Crystal, Space group, Case, expt., Theory, Remark, Result
rhombohedral Al6Si5, "R-3c, no. 167", -, -, MACE-MPA-0 (machine-learned potential), -, mean atomic volume 19.3 Å3/atom
monoclinic Na2AuCoO4, "Cm, no. 8", +1.5% (100) biaxial strain, -, GGA-PBEsol, doubtful: it relaxed to a cell whose proportions differ from the given one's by over 8%, theoretical band gap 0.52 eV
hexagonal gallium(III) nitride, -, +6.75% shear deformation between [1-100] and [11-20], "unstrained GaN (P63mc): band gap 3.3 eV (0 K, direct)", HISS, -, theoretical smallest direct gap 4.000 eV; ΔE vs. the undeformed cell 20.20 meV per atom; tangential stress 8.610 GPa
trigonal Sc3SbBi2, "P-3m1, no. 164", in the unit cell of Y3SbBi2, -, HSE, -, electronic density of states near the Fermi level (within about 0.2 eV) 0.104 states/eV per atom
Ta4W5, P-3m1, -, -, HSE, -, theoretical band gap 0.00 eV
orthorhombic Y2HfTi3Ir4, "C222, no. 21", -0.8% strain applied along the [100] axis, -, r²SCAN, -, mean atomic volume 19.8 Å3/atom
tetragonal SrPd2SiSb, "I4mm, no. 107", -, -, r²SCAN, -, min. optical phonon freq. at Γ (imag. as negative) 45.12 cm^-1
tetragonal Cu2As, "P4/nmm, no. 129", -, volume 14.21 Å³/atom (diffraction), PET-OMat-S (machine-learned potential), -, mean atomic volume 14.3 Å3/atom
hexagonal Ti2Se, "P63/mmc, no. 194", -3.6% (0001) biaxial strain, unstrained Ti2Se (Pnnm): volume 16.46 Å³/atom (diffraction), SevenNet-l3i5 (machine-learned potential), -, mean atomic volume 16.9 Å3/atom
orthorhombic ZrMoN, "Pmn21, no. 31", -, -, PBEsol+DMFT, -, largest persistent d-electron local moment in the paramagnet 0.141 μB; maximum equal-time d-shell moment 1.769 μB; QP mass enhancement 1.110
GeSi2, P-3m1, +0.5% biaxial strain in the (0001) plane, -, r²SCANh, -, theoretical band gap 1.16 eV
orthorhombic Mn2Co3Tl, "Cmmm, no. 65", -, -, PET-OMat-S (machine-learned potential), -, min. optical phonon freq. at Γ (imag. as negative) 72.66 cm^-1